Calculated properties

| crystal | space group | case | method | remark | energy of formation [eV/atom] | experiment |
|---|---|---|---|---|---|---|
| TaNaO3 | R3c, #161 | - | GGA-PBE | doubtful: it includes the strain energy of another functional's geometry | -2.6 | TaNaO3 (orthorhombic perovskite, Pnma): formation enthalpy = -1378 kJ/mol (powder, 298 K, oxide melt solution calorimetry with thermochemical cycle) |
| Co4YB | P6/mmm, #191 | - | LAK | doubtful: it includes the strain energy of another functional's geometry | -0.1 | - |
| NbHfN2 | C2/m, #12 | C2/m atomic arrangement | PET-OMAD-S (machine-learned potential) | - | -1.6 | - |
| GaAlSb2 | P-4m2 | - | PBE+D3(BJ) | - | -0.1 | - |
| Zn4SnSiO8 | F-43m | - | GGA-PBE | - | -1.6 | - |
| ZrGeSi2O8 | P1, #1 | - | GGA-PBE | doubtful: it includes the strain energy of another functional's geometry | -2.6 | - |
| AlBPSb | R3m, #160 | - | GGA-PBE | doubtful: it includes the strain energy of another functional's geometry | 0.1 | - |
| ordered Hf0.5Zr0.5O2 | R-3m, #166 | - | GGA-PBE | doubtful: it includes the strain energy of another functional's geometry | -3.4 | - |
| Mn2SrP4 | Fddd, #70 | - | GGA-PBE | - | -0.6 | - |
| Ru4Fe3CaO12 | Im-3, #204 | - | PBE+U | - | -1.6 | - |
| SnZrSrBaO6 | P4/nmm, #129 | - | SevenNet-0+D3(BJ) (machine-learned potential) | - | -2.9 | - |
| PbGeSiO6 | P2, #3 | - | GGA-PBE | - | -1.6 | - |
| WMo2 | Fmmm | - | GGA-PBEsol | - | 0.0 | - |
| ordered Ge0.5Si2Sn0.5C2 | P3m1, #156 | - | SCAN | doubtful: it includes the strain energy of another functional's geometry | 0.3 | - |
| BVC2 | P6_3mc, #186 | - | RPBE | - | 0.4 | - |
| MoNb | Pm-3m, #221 | - | PBE+D2 | - | -0.1 | - |
| Mg4OSe3 | R3m, #160 | - | MACE-MPA-0 (machine-learned potential) | - | -1.4 | - |
| ScNbCo2Sb2 | R3m | - | PET-OMat-S (machine-learned potential) | - | -0.6 | - |
| Sn7Ge2Si7 | P3m1 | - | GGA-PBEsol | - | 0.2 | - |
| HfWS2Se2 | P3m1, #156 | - | vdW-DF-cx | doubtful: it includes the strain energy of another functional's geometry | -1.0 | - |
| Zn2Gd2P3 | C2/m, #12 | - | PBE+U | - | -0.9 | - |
| VTiO4 | Pc, #7 | - | GGA-PBEsol | - | -2.8 | - |
| ordered HfSi0.75Ge0.25 | Cmmm, #65 | - | GGA-PBE | - | -0.5 | - |
| AlMn3Ir4 | Im-3m, #229 | - | GGA-PBEsol | - | -0.3 | - |